Calculated properties

When ScGe2SbTe5 in #156 is calculated with rev-vdW-DF2, the volume is 29.2 Å^3/atom.
When Bi2Se in #164 (+3% biaxial strain in the (10-10) plane) is calculated with GFN1-xTB (tight binding) (remark: doubtful: the cells may differ in a second way, such as a distortion that only some of them made, so their differences needn't come from the stated change), the strain energy is -11.02 meV atom⁻¹ and the average of the two in-plane principal stresses (tension taken as positive) is 2.087 GPa.
We ran HSE06@PBE on PdSe2O5 in #15 (-3% biaxial strain in the (010) plane, other dimensions held) and found that its theoretical band gap E_g is 2.40 eV.
When CoPdGe2 in #31 (+3% uniaxial strain along [100]) is calculated with DFT-PBEsol, the volume is 14.3 Å^3/atom.
When Na4AgAlSn2 in #12 is calculated with DFT-PBEsol (remark: doubtful), the DOS within ~0.2 eV of E_F is 0.155 states/eV per atom.
When HgB2TiO6 in #148 (+1.5% biaxial strain in the (0001) plane) is calculated with DFT-PBEsol, the volume is 10.5 Å^3/atom.
When an isolated sheet of InGaTe2 is calculated with HSEsol, the electron affinity is 3.88 eV.
When MgZnO2 in #31 (-1% biaxial strain in the (001) plane) is calculated with HSE06@PBE, the theoretical band gap E_g is 3.65 eV. In the lab, MgZnO2 (alloy, P63mc) shows a band gap of 4.5 eV (film).
When Ge6SSe3Te2 in #12 (at 1.5 GPa) is calculated with DFT-HSE06, the theoretical band gap E_g is 0.22 eV.
We ran DFT-PBE on W2AuAl5 in P4/mmm (at 5 GPa) and found that its unit-cell parameter a is 3.855 Å, its cell length c is 8.188 Å, its calculated density is 9.549 g cm⁻³, its mean nearest-neighbor separation is 2.726 Å, its minimum first-shell distance around Al is 2.726 Å and its largest Al–ligand distance in the first coordination shell is 2.837 Å.
We ran PET-OMAD-S (machine-learned potential) on InAlAsSb in #160 and found that its volume is 28.4 Å^3/atom.
We ran DFT (LDA) on TiGeC2 in #186 and found that its wavenumber of the lowest-lying optical phonon at the Brillouin zone centre (negative if imaginary) is 78.03 cm⁻¹.
When NiAs-type NiSe (at 7.5 GPa) is calculated with SCAN, the volume is 14.2 Å^3/atom. In experiments on NiSe (P63/mmc) at ambient pressure, the volume is 15.51 Å³/atom (diffraction).
We ran DFT-PBE on MnCo in R-3m and found that its volume is 10.5 Å^3/atom.
We ran DFT-PBEsol on Hg5S3Se2 in R3m and found that its formation energy from the elements is -0.18 eV per atom.
When Pb2BiPO6 in P4/mmm (on the lattice of Pb2BiVO6) is calculated with DFT-HSE06, the theoretical band gap E_g is 0.00 eV.
When NaKNiF4 in I4mm (+2.4% biaxial strain in the (001) plane) is calculated with DFT-PBEsol, the theoretical band gap E_g is 0.55 eV.
When Ge4WPbO8 in P2/m (on the lattice of Ge4WSnO8) is calculated with DFT-PBEsol, the mean nearest-neighbor separation is 1.901 Å and the average of the 6 shortest interatomic distances from the Pb site is 2.422 Å.
We ran DFT-PBE on MnFePdNi5 in #38 (+3% biaxial strain in the (001) plane) and found that its unit-cell parameter a is 3.720 Å, its b lattice parameter is 7.459 Å, its cell length c is 7.027 Å, its calculated density is 8.698 g cm⁻³, its mean nearest-neighbor separation is 2.500 Å and its minimum first-shell distance around Ni is 2.473 Å.
When V2MnSi in #225 is calculated with DFT-PBEsol, the DOS within ~0.2 eV of E_F is 1.361 states/eV per atom, the average electron speed at the Fermi level is 2.410 10⁵ m/s, the maximum spin magnetic moment on a single atom is 0.889 μB and the spin polarisation near the Fermi level is 35.68 %.
We ran PET-OMAD-S (machine-learned potential) on Cs2Mg5Sn3 in #139 and found that its wavenumber of the lowest-lying optical phonon at the Brillouin zone centre (negative if imaginary) is -31.32 cm⁻¹.
We ran MACE-MPA-0 (machine-learned potential) on BeZnS2 in #187 and found that its formation energy from the elements is -0.64 eV per atom.
We ran PET-OMat-S (machine-learned potential) on MnS in #119 (+1% biaxial strain in the (001) plane) (remark: doubtful) and found that its strain energy is 0.760 meV atom⁻¹ and its average of the two in-plane principal stresses (tension taken as positive) is 0.506 GPa.
When Ta2O5 in Pbam is calculated with r2SCAN0, the theoretical band gap E_g is 5.45 eV. As measured, Ta2O5 (Amm2) has a band gap of 4.0 eV (powder, diffuse reflectance).